Ba3O4Sr (Cmmm, orthorhombic) | TPSS (remark: doubtful) | electron effective mass m* 0.51 mₑ
CHf4N4V (I4mm, tetragonal) | hybrid DFT (HSE06) | magnetic moment per atom 0.25 μB/atom
C12O12Ru4S4 (I-43m, cubic), under 3 GPa | hybrid DFT (HSE06) (remark: doubtful) | directionally averaged hole effective mass (harmonic mean) 4.795 mₑ
Fe3Si (Fm-3m, cubic), -4.5% strain along the [111] axis, no transverse cell relaxation | DFT (r2SCAN) | D(E) averaged from about 0.2 eV below to about 0.2 eV above EF 0.685 states/eV per atom | Fermi velocity averaged over the Fermi surface 4.039 10⁵ m/s | spin polarisation in the vicinity of the Fermi level -31.54 % | maximum site-projected spin moment 2.629 μB; vs measured: unstrained Fe3Si (DO3, Fm-3m): ordered moment = 2.2 μB (for Fe, B site)
Cd2Zn5S7 (R3m) | DFT (r2SCAN) | crystallographic density Dx 4.357 g/cc | nearest-neighbor distance averaged over all atoms 2.355 angstrom | a-axis lattice constant 3.893 angstrom | lattice parameter c 67.60 angstrom | mean distance between the sulfur site and the 4 closest atoms 2.397 angstrom
B6MgTa2 (P6/mmm, hexagonal) | PET-OMat-S (machine-learned potential) | ΔHf -0.52 eV atom⁻¹
LiO3Ta (Pnma, orthorhombic), under 12 GPa | hybrid DFT (HSE06) | a-axis lattice constant 5.066 angstrom | lattice constant b 7.258 angstrom | lattice parameter c 4.653 angstrom | crystallographic density Dx 9.158 g/cc | nearest-neighbor distance averaged over all atoms 1.858 angstrom | shortest O–neighbor distance in the first coordination shell 1.827 angstrom; vs measured: LiO3Ta (trigonal, R3c) at ambient pressure: density = 7.454 g/cm³ (298 K, X-ray density)
TaNb2Co8Al (R3m), spins alternating (11-20) planes | DFT-PBEsol | mean atomic volume 12.0 Å^3/atom
Ge3Y (Cmcm, orthorhombic), -1% equibiaxial strain in (100) | DFT-PBEsol | D(E) averaged from about 0.2 eV below to about 0.2 eV above EF 0.327 states/eV per atom | energy difference ΔE with respect to the unstrained lattice 1.919 meV per atom | avg. in-plane stress (+ = tension) -1.571 GPa
Ba4O5Pb (I4, tetragonal) | SevenNet-0 (machine-learned potential) | ΔHf -2.28 eV atom⁻¹
BrC3N (P2_1/m, monoclinic), under 3 GPa | HSE06+D3 | a-axis lattice constant 4.885 angstrom | lattice constant b 5.767 angstrom | lattice parameter c 5.849 angstrom | crystallographic density Dx 2.652 g/cc | nearest-neighbor distance averaged over all atoms 1.297 angstrom | mean distance between the Br site and its first-shell neighbors 1.756 angstrom
Co4FeIn5 (P4/mmm, tetragonal) | DFT (r2SCAN) | D(E) averaged from about 0.2 eV below to about 0.2 eV above EF 0.580 states/eV per atom | spin polarisation in the vicinity of the Fermi level -32.97 % | maximum site-projected spin moment 2.729 μB
ScCr2AlO6 (R3) | PBEsol+SOC | maximum site-projected spin moment 2.800 μB | maximum absolute local orbital moment 0.029 μB
ReS4Sn (Pmma, orthorhombic) | PET-OMat-S (machine-learned potential) | B0 39 GPa
Ag7Pt (C2/m, monoclinic) | hybrid DFT (HSE06) | D(E) averaged from about 0.2 eV below to about 0.2 eV above EF 0.248 states/eV per atom
CNb2Se2 (R-3m, rhombohedral) | OFR2 (remark: doubtful: the average over energy may be far from the value at the Fermi level itself, and can even change the other way) | D(E) averaged from about 0.2 eV below to about 0.2 eV above EF 0.231 states/eV per atom
Fe4GeP3Sr2 (Amm2, orthorhombic) | MACE-MPA-0 (machine-learned potential) | ΔHf -0.68 eV atom⁻¹
C24H20O4 (P2_1/c, monoclinic) | non-SCC DFTB+LJ (tight binding) | calculated Eg 0.82 eV
CoFe2Ga4Ir4Ni3Ti2 (Fmm2, orthorhombic) | PET-OMat-S (machine-learned potential) | min. optical phonon freq. at Γ (imag. as negative) 83.74 1/cm
BiInSe3 (R3m, rhombohedral) | r2SCAN+D3(BJ) | directionally averaged hole effective mass (harmonic mean) 0.531 mₑ
Cd4HgS2Te3 (Cm, monoclinic) | PBEsol+D3 (remark: doubtful: it includes the strain energy of another functional's geometry) | ΔHf -0.37 eV atom⁻¹
AgAsBaSr (F-43m, cubic) | RPA@r2SCAN | ΔHf -0.81 eV atom⁻¹
C2H4O2SSe (Pc, monoclinic) | HSE06+D3 | mean atomic volume 11.9 Å^3/atom; vs measured: volume = 11.87 Å³/atom (173 K, diffraction)
Cr2ZrTiN4 (C2/m), spins parallel | LDA (VWN) | magnetic moment per atom 0.50 μB/atom
Mn2Sn2Yb (I4/mmm, tetragonal) | DFT-PBEsol (remark: not the ground state) | ΔHf -0.12 eV atom⁻¹
Hf3Sn (Pm-3m, cubic) | DFT-PBEsol (remark: doubtful: two programs disagree under PBEsol) | optical reflectivity at a wavelength of 589 nm 52.06 % | imaginary refractive index (589 nm) 2.955 | n at 193 nm 1.719
CoMnNi14 (Amm2, orthorhombic), -3.6% uniaxial strain parallel to [010] | PET-OMat-S (machine-learned potential) | energy difference ΔE with respect to the unstrained lattice 13.06 meV per atom | longitudinal stress in uniaxial tension (+) or compression (−) -11.27 GPa
Al2BN2Sb (P3m1, trigonal) | rSCAN (remark: doubtful: it includes the strain energy of another functional's geometry) | ΔHf -0.57 eV atom⁻¹
MnPd2 (C2/m, monoclinic) | SevenNet-0 (machine-learned potential) | Voigt–Reuss–Hill shear modulus 32.35 GPa | modulus of elasticity (Hill average) 88.19 GPa | Voigt-Reuss-Hill Poisson ratio ν_VRH 0.363 | isotropic aggregate VP 3.934 km/s | polycrystalline shear wave velocity 1.825 km/s | Debye temperature from elastic constants 246.7 K
CoRhSi2Sr2 (P-4m2, tetragonal) | DFT-PBEsol | ΔHf -0.63 eV atom⁻¹
Hf2MgNi9 (P4/mmm, tetragonal), +1.6% equibiaxial strain in (001) | DFT-PBEsol | D(E) averaged from about 0.4 eV below to about 0.4 eV above EF 0.896 states/eV per atom | spin polarisation in the vicinity of the Fermi level -15.99 % | maximum site-projected spin moment 0.302 μB | avg. in-plane stress (+ = tension) 3.737 GPa
CaCuMg5Zn (C2/c, monoclinic) | HSE12s | D(E) averaged from about 0.4 eV below to about 0.4 eV above EF 0.399 states/eV per atom